Simulation summary

## Na<sub>2</sub>PtH<sub>6</sub> in Fm-3m, #225, biaxially strained by +2% in the (001) plane
PET-OMat-S+D3(BJ) (machine-learned potential) results
average volume per atom: 10.3 A^3/atom

## rocksalt TiN in Fm-3m, #225
rev-vdW-DF2 results
average volume per atom: 9.5 A^3/atom
experiment: volume 9.51 Å³/atom (diffraction)

## TaW<sub>3</sub>S<sub>7</sub>Se in P3m1, #156
GFN1-xTB (tight binding) results
average volume per atom: 17.2 A^3/atom

## ordered MoSe<sub>1.5</sub>Te<sub>0.5</sub> in P3m1, #156
PBE+D3(BJ) results
average volume per atom: 20.8 A^3/atom

## PbF<sub>2</sub> in P4<sub>2</sub>/mnm, #136, under an applied pressure of 2.5 GPa
PET-OMAD-S+D3(BJ) (machine-learned potential) results
average volume per atom: 19.1 A^3/atom
experiment: PbF2 (Fm-3m) at ambient pressure: volume 18.02 Å³/atom (diffraction)

## IrNi<sub>3</sub>Si<sub>8</sub> in R-3m, #166
PBE results
average volume per atom: 14.0 A^3/atom

## ordered Si<sub>0.5</sub>Sn<sub>0.5</sub> in P-3m1, #164
LDA results
average volume per atom: 26.2 A^3/atom

## ordered Cd<sub>0.5</sub>Zn<sub>0.5</sub>S in R3m, #160
r²SCAN results
average volume per atom: 22.4 A^3/atom

## WTiO<sub>4</sub> in Cmmm, #65, biaxially strained by +2% in the (010) plane
PBEsol results
average volume per atom: 11.1 A^3/atom

## SbFeO<sub>2</sub>F<sub>2</sub> in C2/c, #15, under an applied pressure of 4 GPa
PBEsol results
average volume per atom: 12.3 A^3/atom
experiment: SbFeO2F2 (C2/c) at ambient pressure: volume 13.15 Å³/atom (293 K, diffraction)

## ordered Cd<sub>0.5</sub>Zn<sub>0.5</sub>HF in Cmmm, #65
PBEsol results
average volume per atom: 11.5 A^3/atom

## PbZnTe2 in R-3m
vdW-DF-cx results
average volume per atom: 28.6 A^3/atom

## In3GaSb4 in Cm
PBE results
average volume per atom: 34.8 A^3/atom

## Au in Fm-3m
LDA results
average volume per atom: 16.6 A^3/atom
experiment: volume 16.96 Å³/atom (diffraction)

## cubic ScLaO<sub>3</sub>
SevenNet-0 (machine-learned potential) results
average volume per atom: 13.6 A^3/atom
experiment: ScLaO3 (Pnma): volume 13.31 Å³/atom (diffraction)

## RbPbCl3 in Pm-3m, at 2 GPa
PET-OMat-S (machine-learned potential) results
average volume per atom: 34.4 A^3/atom

## Sn<sub>3</sub>C<sub>2</sub> in Imm2, #44
LDA results
average volume per atom: 17.9 A^3/atom

## PbHg<sub>4</sub>S<sub>5</sub> in Imm2, #44
LDA results
average volume per atom: 25.6 A^3/atom

## elpasolite Cs2LiYCl6 in Fm-3m, +1% biaxial strain in the (110) plane
MACE-MPA-0 (machine-learned potential) results
average volume per atom: 30.6 A^3/atom
experiment: unstrained Cs2LiYCl6 (Fm-3m): volume 28.82 Å³/atom (diffraction)

## Li<sub>2</sub>Pt in P6/mmm, #191
PBEsol results
average volume per atom: 13.1 A^3/atom
experiment: volume 13.46 Å³/atom (diffraction)

## ordered In<sub>0.25</sub>Al<sub>0.75</sub>P in Pm, #6, under an applied pressure of 0.5 GPa
GFN1-xTB (tight binding) results
average volume per atom: 22.5 A^3/atom

## VReS3Te in P3m1
PBE+D3(BJ) results
average volume per atom: 18.8 A^3/atom

## ordered Si<sub>0.5</sub>Ge<sub>0.5</sub> in P2<sub>1</sub>/m, #11, biaxially strained by -1% in the (001) plane
MACE-MPA-0 (machine-learned potential) results
average volume per atom: 21.4 A^3/atom

## PbZrO<sub>3</sub> in Amm2, #38, biaxially strained by -0.8% in the (001) plane
PBEsol results
average volume per atom: 14.4 A^3/atom
experiment: unstrained PbZrO3 (Amm2): volume 14.36 Å³/atom (diffraction)

## Sc2GaAlO6 in P-6m2
PBEsol results
average volume per atom: 10.7 A^3/atom

## MnCoOS in Cm, #8, uniaxial [010] strain of +1%
PBE results
average volume per atom: 13.8 A^3/atom

## RhCo in Pm-3m
PBE results
average volume per atom: 13.1 A^3/atom

## TaW in Cmmm
PBE results
average volume per atom: 17.0 A^3/atom

## Ga<sub>2</sub>AlAs<sub>3</sub> in I-4m2, #119
PW91 results
average volume per atom: 23.7 A^3/atom

## ordered GaTe<sub>0.5</sub>Se<sub>0.5</sub> in P-6m2, #187, under an applied pressure of 4 GPa
PET-MAD-S 1.6+D3(BJ) (machine-learned potential) results
average volume per atom: 24.5 A^3/atom

## AuCuSn8 in C222
MACE-MPA-0 (machine-learned potential) results
average volume per atom: 25.4 A^3/atom

## ordered Sb<sub>2</sub>Se<sub>0.5</sub>Te<sub>2.5</sub> in Cm, #8, under an applied pressure of 3 GPa
PET-MAD-S 1.6+D3(BJ) (machine-learned potential) results
average volume per atom: 29.0 A^3/atom